Calculated properties

compound & space group & system & method & result & measured \\
\hline
pavonite (AgBi$_{3}$S$_{5}$) & - & - & r²SCAN+rVV10 & average volume per atom 24.4 Å³/atom & volume 24.56 Å³/atom (293 K, diffraction) \\
(110)-oriented cubic Nb2BaKO6 surface & Fm-3m & - & DFT-r2SCAN & surface energy per unit area 1.37 J m⁻² & - \\
β-HfB$_{2}$O$_{5}$ & - & - & DFT-r2SCAN & K$_{0}$ 240 GPa & bulk modulus 223 GPa (single crystal, synchrotron single-crystal X-ray diffraction in a diamond anvil cell) \\
cubic ordered Ba$_{0.125}$Sr$_{0.875}$AcGaTiO$_{6}$ & F$\bar{4}$3m & gap: own, wavelength: 266, thickness: 500 & DFT-r2SCAN & calculated Kane energy E$_{P}$ of the lowest direct interband transition 0.00 eV & - \\
cubic antiperovskite Sr$_{3}$SbN & - & - & r²SCAN+rVV10 & E$_{form}$ -1.17 eV atom⁻¹ & - \\
orthorhombic bismuth chromite & - & - & r²SCAN+U & total magnetic moment per atom 0.00 μB/atom & BiCrO3 (C2/c): saturation moment per atom 0.01 μB (in a saturating field, approximate weak net moment of antiferromagnet, below 120 K) \\
hexagonal MgNbB$_{4}$ & P6/mmm & - & DFT-PBEsol & logarithmic average phonon frequency ω$_{log}$ 45.0 meV; defect-free London length λ$_{L}$ 44 nm; coherence length ξ of the defect-free superconductor 161 nm; relative spread of the superconducting gap Δ$_{k}$ across the Fermi surface 40 %; λ$_{ep}$⟨(ħω)²⟩ 1688 meV² & - \\
Tl2VO4 & P21/m & - & r²SCAN+U & average volume per atom 16.6 Å³/atom & - \\